First-principles data

r2SCAN+SOC run on ordered Au₃In₀.₅Al₀.₅ [P4/mmm] finished: average volume per atom = 17.5 Å3/atom
PET-OMAD-S+D3(BJ) (machine-learned potential) run on KSrAs [P4/nmm] finished: formation enthalpy = -0.78 eV/atom
PBEsol+D3(BJ)-ATM run on CaOF [C2/m], +3.6% biaxial strain in the (001) plane, other dimensions held finished: E_strain = 20.60 meV atom⁻¹, direction-averaged in-plane stress σ_ip (positive for tension) = 6.634 GPa
TM run on MgPtNiIn [F-43m] finished: mean density of states in a window of roughly ±0.2 eV centred on E_F = 0.518 states/eV per atom, Fermi-surface average of v_F = 6.596 10⁵ m/s
LDA run on Rb2K2AuBr2Cl [P2/m], +1.2% biaxial strain in the (001) plane finished: E_strain = 0.697 meV atom⁻¹, direction-averaged in-plane stress σ_ip (positive for tension) = 0.276 GPa
HSE06 run on CsNa₂AsSe₄ [I4̄2m] finished: calculated lowest direct bandgap = 2.442 eV, harmonic average of the effective mass of holes over crystal directions = 1.536 m_0
PBEsol run on Nb3AlN [Cmcm] (remark: without LO-TO splitting) finished: highest-frequency Γ mode without LO–TO splitting = 574 1/cm
r2SCAN run on CuGeSe₂ [R3̄m] finished: theoretical density = 6.440 g/cm3, average distance from each atom to its closest neighbor = 2.641 Å, a-axis length = 3.771 Å, c = 36.95 Å, Cu-site bond length averaged over the 6 nearest neighbours = 2.619 Å
r2SCAN run on K2PbMo2O8 [R-3m] finished: theoretical density = 4.639 g/cm3, average distance from each atom to its closest neighbor = 1.956 Å, a-axis length = 5.990 Å, c = 20.92 Å, K-site bond length averaged over the 4 nearest neighbours = 2.698 Å
PET-OMat-S (machine-learned potential) run on K₂HfCu₂S₄ [C2/m] finished: incompressibility = 44 GPa
rVV10 run on C₂₀H₁₄N₄ [P1̄], at 3 GPa finished: electron effective mass m* = 1.58 m_0
CHGNet 0.3.0 (machine-learned potential) run on La₃Mn₂O₇ [I4/mmm] finished: lowest optical-branch frequency at the BZ center (negative for an imaginary mode) = -191.0 1/cm
r2SCAN run on BaSnCuSe₃ [P2₁/m], (010)-plane biaxial strain: +2% finished: average volume per atom = 27.9 Å3/atom
TASK run on ScGe₂SbTe₅ [P3m1] finished: electron effective mass m* = 0.18 m_0
HSE06 run on monoclinic Ba₂BiTaO₆ finished: calculated lowest direct bandgap = 3.592 eV [experiment: Ba2BiTaO6 (R-3): band gap 3.2 eV (film, 40 nm, optical absorption)]
HSE06+D3 run on CAtN [R3m] (remark: doubtful) finished: electron effective mass m* = 0.87 m_0
WC run on HfZr2NbS8 [C222] finished: average volume per atom = 21.3 Å3/atom
HSE06+D3 run on S [C2/c], at 1.5 GPa finished: average volume per atom = 23.4 Å3/atom [experiment: S (C2/c) at ambient pressure: volume 24.55 Å³/atom (163 K, diffraction)]
WC run on PtAuPb₂ [P3̄m1] finished: mean density of states in a window of roughly ±0.2 eV centred on E_F = 0.455 states/eV per atom, Fermi-surface average of v_F = 8.397 10⁵ m/s
HSE06 run on In7Sn5 [Pmm2] (remark: doubtful) finished: mean density of states in a window of roughly ±0.4 eV centred on E_F = 0.394 states/eV per atom
SCAN run on CVMo [P3m1] finished: mean density of states in a window of roughly ±0.2 eV centred on E_F = 0.524 states/eV per atom
MACE-MPA-0+D3(BJ) (machine-learned potential) run on Pb₂SnTiO₆ [Fm3̄m] finished: average volume per atom = 13.0 Å3/atom
LDA run on Ag2CuRu2 [I4/mmm] (remark: doubtful: it includes the strain energy of another functional's geometry) finished: formation enthalpy = 0.26 eV/atom
r2SCAN run on Mg₂AgCl₅ [Cmcm] finished: electron effective mass m* = 0.48 m_0
r2SCAN-L run on α-Pt₂Si finished: calculated energy band gap = 0.00 eV
PBEsol run on PdPtCu₂O₄ [P2/m], uniaxial strain ∥ [001]: -2% finished: average volume per atom = 10.9 Å3/atom
SevenNet-0+D3(BJ) (machine-learned potential) run on C₄Cl₂F₆Te [C2/c] finished: average volume per atom = 17.0 Å3/atom
r2SCAN run on CaYSe₂ [Fd3̄m] finished: formation enthalpy = -2.16 eV/atom
r2SCAN run on In₄N₃P [Cm], (001)-plane biaxial strain: +1.6% finished: maximum distance from P to its first-shell neighbors = 2.490 Å, strain perpendicular to the (001) plane = -1.430 %
PBEsol run on rhombohedral Al4C3 [R-3m], +2.4% shear strain between [1-100] and [11-20] finished: harmonic average of the effective mass of holes over crystal directions = 0.710 m_0, E_strain = 2.166 meV atom⁻¹, shearing stress = 2.520 GPa
LDA run on LiVPO₅ [C2/m] finished: maximum spin magnetic moment on a single atom = 0.939 Bohr magnetons
revTPSS run on MoPdNi₂Ge₂ [P4mm] finished: mean density of states in a window of roughly ±0.2 eV centred on E_F = 0.844 states/eV per atom